inverse perovskite Sr3SbN: theory against experiment

Band gap. Calculations give 1.34 eV with B3PW91, 0.77 eV with mBJ, 0.95 eV with HSE06, 1.63 eV with PBE0, 0.80 eV with MGGAC, 0.51 eV with GW (G₀W₀@PBE), 0.29 eV with PBE, 1.15 eV with HSE06@PBE, 0.18 eV with PBEsol, 0.99 eV with DD-RSH-CAM with spin-orbit coupling, 1.17 eV with GW (G₀W₀@r2SCAN), 0.32 eV with PBE+D3(BJ), 0.00 eV with N12 and 0.22 eV with PW91. Measurements give 1.15 eV (optical gap, at an unstated temperature, by diffuse reflectance, on a powder).

Lattice constant a. Calculations give 5.195 Å with r2SCAN, 5.131 Å with PBEsol and 5.215 Å with PBE. Experiment gives 5.173 Å (Guinier powder XRD).